Q: What does HISS give for the (001) surface of Zn2WO4 (zinc tungsten oxide) (space group C2/c, monoclinic) (10.8 Å thick layer) (remark: doubtful: the cells may differ in a second way, such as a distortion that only some of them made, so their differences needn't come from the stated change)?
A: The calculated minimum direct band gap is 2.678 eV.

Task: estimate the BLYP result for the (100) surface of Co3Si (cobalt silicide) (space group I4/mmm, tetragonal) (7.1 Å thick layer) (remark: doubtful: it includes the strain energy of another functional's geometry).
Answer: specific surface energy 1.82 J m⁻²

Task: estimate the DFT-PBEsol result for the (10-11) surface of Rh-Pt compound RhPt (space group R-3m, rhombohedral) (9.4 Å thick layer).
Answer: work function φ 5.47 eV

Q: What does MACE-MPA-0 (machine-learned potential) give for a neutral Ta-site vacancy in Ta-Rh compound TaRh (space group P4/nmm, tetragonal) (Rh-rich case, periodic cell with 32 atoms)?
A: The E_form is 2.18 eV.

Task: estimate the DFT-r2SCAN result for the (110) surface of RhO2 (space group Pa-3) (5.1 Å film).
Answer: specific surface energy 1.95 J m⁻²

Q: What does r²SCAN+SOC give for a neutral native Ta interstitial in SnTa4C2As (space group P-6m2, hexagonal) (32-atom cell, chemical potentials of the pure elements)?
A: The E_form is 5.22 eV.

Experiment gives GdCuIn (P-62m) a = 7.463, c = 3.996 Å.
Q: What does DFT-PBEsol give for the Gd-Cu-In compound GdCuIn (space group P-62m, hexagonal)?
A: The unit cell dimension a is 7.376 Å, the unit cell dimension c is 3.950 Å, the crystal density is 8.984 g cm⁻³, the average nearest-neighbor distance ⟨dNN⟩ is 2.821 Å and the shortest nearest-neighbor distance is 2.711 Å.

Task: estimate the PET-OMAD-S (machine-learned potential) result for ZrTaW2C4 (zirconium tantalum tungsten carbide) (space group P2_1/m, monoclinic).
Answer: B0 298 GPa